crystal & space group & system & method & cell volume per atom [A^3/atom] & observed \\
\hline
monoclinic LiLu2RuO6 & P21/c & uniaxially strained by -1.6% along [010] & DFT (r2SCAN) & 10.9 & - \\
trigonal PdTe2 & P-3m1 & - & hybrid DFT (HSE06) & 24.4 & volume 23.90 Å³/atom (113 K, diffraction) \\
hexagonal Mg4IrAuSn2 & P-6m2 & - & rVV10 & 20.9 & - \\
tetragonal Y2OsAgC & P4/mmm & - & optB88-vdW & 19.4 & - \\
Sr3CaBr8 & I4/mmm & - & r²SCAN+rVV10 & 32.2 & - \\
orthorhombic LaSF & Pnma & - & DFT (r2SCAN) & 22.7 & LaSF (P4/nmm): volume 19.09 Å³/atom (diffraction) \\
WNbZrSnS8 & P-1 & - & DFT (r2SCAN) & 22.5 & - \\
VTiTaC3 & C2 & - & HISS & 9.8 & - \\
monoclinic Lu3AgO6 & P2/m & - & rMS-RPBEl & 13.4 & - \\
orthorhombic Sr2Pd3 & Immm & - & DFT (r2SCAN) & 23.3 & - \\
orthorhombic Sr2Ru4Si2AsP & Amm2 & - & MACE-MPA-0 (machine-learned potential) & 18.8 & - \\
eta-AuSn4 & Ccce & uniaxially strained by +1.6% along [001] & PBEsol+D3(BJ) & 24.0 & unstrained AuSn4 (Aea2): volume 24.84 Å³/atom (diffraction) \\
tetragonal Hf2RhPt3 & P4mm & - & hybrid DFT (HSE06) & 16.9 & - \\
K2NiF4-type Rb2MgF4 & - & - & vdW-DF3-opt2 & 16.2 & - \\
B11 TiCu & - & - & DFT (LDA) & 13.2 & volume 14.22 Å³/atom (diffraction) \\
alpha-Sr2VO4 & I4/mmm & +2.4% biaxial strain in the (100) plane & DFT (PBEsol) & 13.3 & unstrained Sr2VO4 (I4/mmm): volume 13.22 Å³/atom (diffraction) \\